DFT results

formula, space group, case, method, result, lab value
Sc2GeTe, R-3m, (10-14) surface, DFT-r2SCAN, E_surf 0.66 J/m^2, -
TiPd3, P63/mmc, -, DFT (LDA), V/N 14.1 Å³ per atom, TiPd3 (Pm-3m): volume 13.94 Å³/atom (diffraction)
NiCrO4, Cmcm, (112) surface, r²SCAN+U, E_surf 0.62 J/m^2, -
tetragonal AsC4Th3, No. 121, (112) face, r²SCAN+rVV10, E_surf 1.07 J/m^2, -
tetragonal F5H4Li, No. 87, -, r²SCAN+rVV10, volumetric mass density 2.17 g/cm3; energy relative to the most stable decomposition products 48 meV per atom; E_coh 3.50 eV atom⁻¹, -
trigonal BCPSi, No. 156, -, HSE06 with spin-orbit coupling, difference between the direct and fundamental band gaps (HSE06+SOC) 1.99 eV; HSE06 energy gap without minus with spin-orbit interaction 0.02 eV, -
orthorhombic Ba3OZn, No. 62, (100) face, RPBE, H adsorption energy (RPBE) -0.53 eV; *NH2 adsorption energy ΔE from RPBE -0.92 eV; H adsorption energy minus NH2 adsorption energy (RPBE) 0.38 eV, -
tetragonal AlPt5Th, No. 123, -, DFT-r2SCAN, E_form -1.01 eV atom⁻¹, -